Calculated properties

With HSE06 hybrid DFT, we obtain for the (100) surface plane of CaIn2Ga2 intermetallic [I4/mmm, no. 139] (thickness t = 4.6 Å) (remark: doubtful: it includes the strain energy of another functional's geometry) a surface formation energy of 0.58 J/m². Calculations on the point defect C_O (site 1 of 2) in zirconium oxide Zr4O [R-3, no. 148] (site fraction 1/6) with DFT-LDA yield a DOS near E_F (about ±0.4 eV) of 0.744 states/eV per atom. Calculations on chalcopyrite MgSnAs2 with GGA-PBEsol yield a volume of 27.6 Å^3/atom. With PBEsol+D3, we obtain for the sodium indium selenide NaInSe2 [R-3m, no. 166] (remark: doubtful: it includes the strain energy of another functional's geometry) an E_f of -0.86 eV/atom. Calculations on a film with its surfaces parallel to the (010) planes of SiS2 (about 12 Å thick, with selenium in place of the outermost sulfur) with GGA-PBEsol yield a computed E_g of 2.27 eV. With GGA-PBEsol, we obtain for BaSr2Zn intermetallic [P4/mmm, no. 123] an elastic constant C13 of 8.62 GPa, an elastic constant C33 of 26.66 GPa, an elastic constant C44 of 10.89 GPa, a Hill-averaged Poisson ratio of 0.213, an isotropic aggregate V_P of 2.816 km/s and a transverse elastic wave velocity in the polycrystal of 1.700 km/s. With r2SCAN meta-GGA, we obtain for the (10-10) surface of Ir5Co [P-62m] (8.1 Å film) (remark: not the ground state) a DOS near E_F (about ±0.2 eV) of 1.213 states/eV per atom, a spin polarisation near the Fermi level of -16.17 % and a largest local spin magnetic moment μ_spin of 1.890 Bohr magnetons. Calculations on the neutral point defect Va_Hf (next to 2 S and 4 Se) in a sheet of Hf2TaSSe5 (27 atoms per supercell) with BEEF-vdW (remark: doubtful) yield a work function Φ of 5.96 eV. With r2SCAN meta-GGA, we obtain for the point defect Sn_Si in Ti8Si2C3N3 [P-3m1, no. 164] (25% Sn doping) a DOS near E_F (about ±0.4 eV) of 0.324 states/eV per atom. With r2SCAN+D3(BJ), we obtain for a freestanding sheet of tungsten molybdenum sulfide WMo2S6 [Cm, no. 8] (4-layer stack) an average distance from each atom to its closest neighbor of 2.400 Å, a thickness between the outermost atoms of 21.57 Å and an avg. interlayer spacing of 6.154 Å. With PET-OMAD-S (machine-learned potential), we obtain for Sn2SiSe2S2 [Cm, no. 8] a Debye temperature Θ_D from the average sound velocity of 201.0 K. With GGA-PBEsol, we obtain for a film with its surfaces parallel to the (110) planes of VPd2Cu intermetallic (about 8 Å thick, with nickel in place of the outermost copper) a DOS near E_F (about ±0.2 eV) of 1.180 states/eV per atom, a spin polarisation near the Fermi level of -14.75 % and a largest local spin magnetic moment μ_spin of 1.401 Bohr magnetons. Calculations on LiZnPO4 [I-4] with r2SCAN meta-GGA yield a lattice parameter a of 4.710 Å and a c lattice constant of 7.424 Å. With rev-vdW-DF2, we obtain for Rh3NiGa2 intermetallic [P4/mmm, no. 123] a DOS near E_F (about ±0.4 eV) of 0.814 states/eV per atom, a spin polarisation near the Fermi level of -37.94 % and a largest local spin magnetic moment μ_spin of 0.793 Bohr magnetons. With HSE06+D3, we obtain for the tin sulfide SnS2 [R-3m, no. 166] a computed smallest valence-to-conduction band gap at the same k-point of 2.633 eV and a harmonic mean of the directional hole effective masses of 0.806 m_e. As measured, SnS2 (P-3m1) has a smallest direct gap of 2.88 eV (optical measurement). With optB88-vdW, we obtain for NbPtAu [Cmcm] a DOS near E_F (about ±0.2 eV) of 0.626 states/eV per atom. With r2SCAN+SOC, we obtain for the neutral point defect Cu_Ge in copper germanide CuGe [P63/mmc, no. 194] (32 atoms per supercell) a DOS near E_F (about ±0.4 eV) of 0.311 states/eV per atom. With GGA-PBEsol, we obtain for the (110) surface of Sr2ZnPAs [Cmc21] (8.2 Å film) a VBM depth below vacuum of 3.05 eV. With r2SCAN+SOC, we obtain for NiAs-type IrSb a DOS near E_F (about ±0.4 eV) of 0.483 states/eV per atom. Calculations on the neutral point defect Va_As (site 4 of 4) in Al7P3As4 [R3m, no. 160] (42 atoms per supercell) with r2SCAN meta-GGA yield an average nearest-neighbor outward relaxation at the defect site of -0.266 Å and a maximum host-atom displacement of 0.400 Å. With DFT-LDA, we obtain for the point defect I_Se (site 3 of 4) in MgZn7S4Se4 [P3m1, no. 156] (25% I doping) (remark: doubtful) a total magnetic moment per cell of 0.236 Bohr magnetons and a largest local spin magnetic moment μ_spin of 0.119 Bohr magnetons. With DFT-LDA, we obtain for the (110) surface plane of Pt3Zn2 intermetallic [P4/mmm, no. 123] (thickness t = 6.0 Å) a work function Φ of 5.22 eV. Calculations on a freestanding sheet of CaTlSCl [R3m, no. 160] (2-layer stack) with optB88-vdW yield a cleavage energy E_cl of 0.62 J/m². With HSE06 hybrid DFT, we obtain for I substituting for Cl in Sr2HFCl2 [P-4m2] (1 in 16) a computed largest gap near E_F of 5.440 eV and a computed E_LUMO − E_HOMO of 5.440 eV. With GGA-PBEsol, we obtain for the neutral point defect As_Sb (site 3 of 5) in In2Al6As3Sb5 [R3m, no. 160] (48 atoms per supercell) a computed E_LUMO − E_HOMO of 0.000 eV. Calculations on the point defect N_O (6-fold site) in calcium bismuth oxide Ca10Bi4O3 [I4/mmm, no. 139] (site fraction 1/6) with GGA-PBEsol yield a lattice parameter a of 4.760 Å, a c lattice constant of 35.76 Å, an average bond length at the dopant site (6 nearest neighbors) of 2.369 Å and a relative variation of the volume per atom of -0.119 %. With HSE06 hybrid DFT, we obtain for the (110) surface of Ta5Ru [P4/mmm] (6.8 Å film) a computed E_g of 0.00 eV. With PET-OMat-S (machine-learned potential), we obtain for the (100) surface plane of InGa4P2As3 [I-4m2, no. 119] (thickness t = 8.0 Å) a surface formation energy of 0.58 J/m². With MACE-MPA-0 (machine-learned potential), we obtain for the magnesium gallium telluride MgGa2Te4 [I-42m, no. 121] a frequency of the lowest Γ-point optical mode (negative values denote imaginary frequencies) of 57.46 cm⁻¹. With sX-LDA, we obtain for a freestanding sheet of manganese platinum selenide MnPt2Se6 (remark: doubtful) a VBM depth below vacuum of 5.62 eV. With vdW-DF-cx, we obtain for the (11-20) surface plane of InSbTe2 [R3m, no. 160] (thickness t = 10.7 Å) (remark: doubtful: it includes the strain energy of another functional's geometry) a surface formation energy of 0.43 J/m². Calculations on the neutral point defect H_i in lutetium cobalt boride LuCo3B2 [P6/mmm, no. 191] (vs. pure elements, 36 atoms/cell) with PET-OMat-S (machine-learned potential) yield a formation energy E_f of 0.14 eV.